| Compound | Symmetry | Case | experimental value | Theory | Remark | Result |
|---|---|---|---|---|---|---|
| Ba2TiSnO6 | P4/mmm | - | - | PET-OMat-S (machine-learned potential) | - | volume 13.9 Å³/atom |
| tetragonal perovskite barium titanium oxide | - | +2.4% strain along the [110] axis, no transverse cell relaxation | unstrained BaTiO3 (tetragonal, P4mm): smallest direct gap = 3.05 eV (single crystal, 298 K, from k^2 extrapolation, optical absorption edge) | GW (G0W0@PBE) | - | calculated smallest direct gap 3.549 eV |
| YFe2C2 | Fddd | - | - | DFT-PBE | - | net moment 0.00 μB/atom |
| YScTi2O6 | P-3m1 | on the lattice of YScAl2O6 | - | DFT-PBE | - | density of states within about 0.2 eV of the Fermi level 0.451 states/eV per atom; spin polarisation near the Fermi level 44.49 %; largest spin moment on one atom 0.231 μB |
| ZrPbS | P4/nmm | (001) plane strained biaxially by -3% | - | DFT-PBE | - | density of states at the Fermi level 0.405 states/eV per atom; mean in-plane stress, positive in tension -6.679 GPa |
| Pt2CuIn | P4/mmm | -1% uniaxial strain along [100] | - | DFT-PBE | - | calculated band gap 0.00 eV |
| TiSSe | - | two-dimensional (2D) nanosheet, at the lattice parameters of HfSSe | - | DFT-PBE | - | calculated smallest direct gap 0.320 eV |
| ordered ZnS0.5Se0.5 | F-43m | - | - | HSE06@PBE | - | calculated band gap 2.45 eV |
| ordered Ge0.25Si0.75 | P3m1 | pressurized to 0.5 GPa | - | revPBE | - | lowest optical phonon at the zone centre (negative if imaginary) 87.72 cm⁻¹ |
| ordered K0.5Li0.5TaO3 | Pmm2 | +1.6% strain applied along the [010] axis | - | DFT-PBE | - | lattice constant a 3.999 Å; lattice constant b 8.130 Å; lattice constant c 4.015 Å; density 6.409 g/cm³; mean distance to the nearest neighbour 2.043 Å; shortest distance from Ta to its first shell of neighbours 1.889 Å |
| Fe2PtPd | P4/mmm | FM | - | DFT-PBEsol | - | net moment 1.65 μB/atom |
| NbAs | I41md | - | highest zone-centre phonon = 268.2 cm⁻¹ (non-centrosymmetric body-centred tetragonal (NbAs type), single crystal, 300 K, polarized micro-Raman) | DFT-PBE | without LO-TO splitting | top optical phonon 257 cm-1 |
| HfGeN2 | C2/m | - | - | PET-MAD-S 1.6 (machine-learned potential) | - | bulk modulus 119 GPa |
| BaTiO2S | Pmm2 | (010) plane strained biaxially by -1.6% | - | DFT-PBEsol | - | energy relative to the unstrained cell 5.716 meV/atom; mean in-plane stress, positive in tension -3.346 GPa |
| 3R-molybdenum(IV) selenide | R3m | (0001) plane strained biaxially by -3% | - | DFT (LDA) | - | volume 18.6 Å³/atom |
| germanium(II) sulfide | R3m | (0001) biaxial strain, ε∥ = -3%, ε⊥ = 0 | - | rev-vdW-DF2 | - | energy relative to the unstrained cell 17.83 meV/atom; mean in-plane stress, positive in tension -4.742 GPa |
| H4CuO2Cl2 | C2/m | - | H4CuO2Cl2 (Pmna): volume = 12.48 Å³/atom (diffraction) | DFT-PBEsol | not the ground state | volume 12.2 Å³/atom |
| Ga2AlAs3 | P3m1 | -1.6% biaxial strain in the (10-10) plane | - | DFT-PBE | - | lowest optical phonon at the zone centre (negative if imaginary) 52.87 cm⁻¹ |
| TaSnS3Te | P3m1 | - | - | PBE+D3(BJ) | - | energy of formation -0.48 eV/atom |
| AgBiSeTe | R3m | - | - | PBE+D3(BJ) | - | energy of formation -0.07 eV/atom |
| ordered GaAs0.25P0.75 | P-43m | - | - | PET-MAD-S 1.6 (machine-learned potential) | - | volume 20.8 Å³/atom |
| Ni2AsBr | P-6m2 | pressurized to 5 GPa | - | DFT-PBEsol | - | lattice constant a 3.523 Å; lattice constant c 5.573 Å; density 7.546 g/cm³; mean distance to the nearest neighbour 2.418 Å; shortest distance from Ni to its first shell of neighbours 2.366 Å; longest distance from Ni to its first shell of neighbours 2.574 Å |
| W2MoSi6 | C2/m | - | - | PET-MAD-S 1.6 (machine-learned potential) | - | energy of formation -0.37 eV/atom |
| ordered Ga0.25Sc0.5In0.25N | I4/mmm | - | - | DFT-PBE | - | volume 11.6 Å³/atom |
| HfNbMo2C2 | P3m1 | - | - | DFT-PBE | - | density of states within about 0.2 eV of the Fermi level 0.445 states/eV per atom |
| Hf3PtS8 | P2/m | - | - | PBE+D3(BJ) | - | energy of formation -1.35 eV/atom |
| LaScB6C6 | R3m | - | - | DFT-PBEsol | - | energy of formation -0.03 eV/atom |
| Nb3ReS4Se4 | P3m1 | +2% biaxial strain in the (0001) plane | - | r2SCAN+D3(BJ) | doubtful | density of states within about 0.4 eV of the Fermi level 0.636 states/eV per atom |
| In2SbBr | - | sheet, on the lattice of In2SbCl | - | DFT-HSE06 | - | calculated band gap 1.67 eV |
| yttrium orthoniobate | P-4m2 | pressurized to 8 GPa | YNbO4 (monoclinic fergusonite, C2/c) at ambient pressure: band gap = 4.55 eV (powder, UV-vis diffuse reflectance) | mBJ | - | calculated smallest direct gap 2.982 eV |
| MnPSe3 | R-3 | +1.5% shear strain between [11-20] and [1-100] | - | rev-vdW-DF2 | doubtful | hole mass (harmonic mean over directions) 1.080 m_e |
| Hf2CoPt2Si4 | Imm2 | - | - | DFT-PBE | - | density 9.891 g/cm³; mean distance to the nearest neighbour 2.454 Å; lattice constant a 3.866 Å; lattice constant b 6.704 Å; lattice constant c 11.90 Å; mean distance from the Pt site to its first shell of neighbours 2.660 Å |